Simulation summary

At the derived from HSE06, and from the study of doping limits (r²SCAN+rVV10, against HSE06's band edges) level, tetragonal ordered Cd$_{0.75}$Zn$_{0.25}$Te (I$\bar{4}$2m, no. 121) shows an energy difference between the n-type and p-type doping limits of 2.11 eV. According to r²SCAN+rVV10, Cu2CrSe4 (P-42m) has a magnetic moment per atom of 0.00 μ_B/atom. At the DFT-r2SCAN level, orthorhombic V$_5$Ge (Cmmm, no. 65) shows an elongation of the crystal's equilibrium form of 1.07, a flatness of the crystal's equilibrium form of 1.06, a dominant facet family's share of the equilibrium crystal shape (ECS) area of 35 %, an average surface energy of the equilibrium crystal shape of 2.464 J m-2, a 5 nm particle formation energy of 0.044 eV/atom and a sphericity of the equilibrium crystal shape of 0.94. At the r²SCAN+rVV10 level, TiSi2-type TiGe$_2$ shows a mean atomic volume of 15.7 Å3/atom. Experimentally, it has a volume of 15.97 Å³/atom (diffraction). According to r²SCAN+rVV10, the (10$\bar{1}$1) rhombohedral Tl$_6$SnBr$_8$ surface (R$\bar{3}$, no. 148) has an E$_{surf}$ of 0.21 J m-2. At the r²SCAN+rVV10 level, rhombohedral ordered Ga$_{0.5}$Al$_{0.5}$O (R$\bar{3}$m, no. 166) shows a magnetic moment per atom of 0.00 μ_B/atom. According to DFT-r2SCAN, tetragonal Bi$_2$InO$_4$F (I$\bar{4}$m2, no. 119) has a mean atomic volume of 15.9 Å3/atom. At the DFT-r2SCAN level, SrCa(O2)2 (C2) shows a ΔE$_f$ of -2.12 eV/atom. According to the study of doping limits (r²SCAN, against HSE06's band edges), beta-Zn3(PO4)2 (P21/c) has a lowest Fermi level attainable by p-type doping, referenced to the VBM of 1.74 eV. At the r²SCAN+rVV10 level, the (10$\bar{1}$) monoclinic Ca$_3$Al$_2$P$_4$ surface (C2/c, no. 15) shows a CBM depth below vacuum (semi-local functional) of 2.63 eV and a semi-local DFT ionization potential (IP) of 4.12 eV. According to DFT-r2SCAN, the (11$\bar{1}$) monoclinic Li$_3$Ba$_2$TaN$_4$ surface (C2/c, no. 15) (remark: perhaps lowered by a distortion) has an E$_{surf}$ of 0.80 J m-2. According to DFT-r2SCAN, stannite Ag2ZnGeS4 has a ρ$_{calc}$ of 4.67 g/cm³, an energy above the convex hull of competing phases of 30 meV/atom and a cohesive energy of 3.32 eV/atom. Experimentally, Ag2ZnGeS4 (tetragonal) has a density of 4.6799 g/cm³ (calculated from X-ray cell). According to DFT-r2SCAN, the (10-11) surface of C36 ZrFe2 (P63/mmc) has an E$_{surf}$ of 2.40 J m-2. According to the study of adsorption in BEEF-vdW (on RPBE's structures), the (021) orthorhombic Y$_2$Ni$_4$Ga$_3$ surface (Cmce, no. 64) has a Bayesian error estimate σ for the adsorption energy of hydrogen (BEEF-vdW) of 0.07 eV, a σ(E$_{ads}$) of CO from the BEEF-vdW ensemble of 0.31 eV and a BEEF-vdW ensemble uncertainty in the adsorption energy difference between H and CO of 0.30 eV. According to DFT-r2SCAN, tetragonal Zr$_4$Pd$_{18}$Cd$_2$C (I4mm, no. 107) (nonmagnetic calculation) has a mean atomic volume of 15.6 Å3/atom. At the DFT-r2SCAN level, rhombohedral Na$_8$Si$_7$O$_{18}$ (R$\bar{3}$m, no. 166) shows a ρ$_{calc}$ of 3.02 g/cm³, an energy above the convex hull of competing phases of 30 meV/atom and a cohesive energy of 5.47 eV/atom. At the r²SCANh level, cubic Na$_3$SbTe$_3$ (P2$_1$3, no. 198) shows a ΔE$_f$ of -0.81 eV/atom. At the r²SCANh level, Bi7AlSi8O28 (C2) shows a magnetic moment per atom of 0.00 μ_B/atom. At the r²SCAN+rVV10 level, Sr3GaGe3 (Imm2) shows a mean atomic volume of 26.8 Å3/atom. According to DFT-r2SCAN, the (10$\bar{1}$0) hexagonal Y$_9$Ga$_5$S$_{21}$ surface (P6$_3$, no. 173) has an ionization energy of 5.63 eV. According to r²SCAN+D4, the (0001) trigonal Ti$_3$Se$_2$S$_4$ surface (P3m1, no. 156) has an E$_{surf}$ of 0.14 J m-2. At the r²SCAN+rVV10 level, monoclinic Cu$_2$MoBr$_6$ (C2/m, no. 12) shows a ρ$_{calc}$ of 5.21 g/cm³, an energy above the convex hull of competing phases of 22 meV/atom, a cohesive energy of 3.12 eV/atom and an electronic DOS g(E$_F$) of 0.54 per eV per atom. At the r²SCAN+rVV10 level, a neutral Ag vacancy in AgCd2GaS4 (Pmn21) (Ag-rich) shows an energy of formation of 1.35 eV. At the r²SCAN+rVV10 level, trigonal BaPb$_3$O$_4$ (P$\bar{3}$m1, no. 164) shows a mean atomic volume of 24.1 Å3/atom.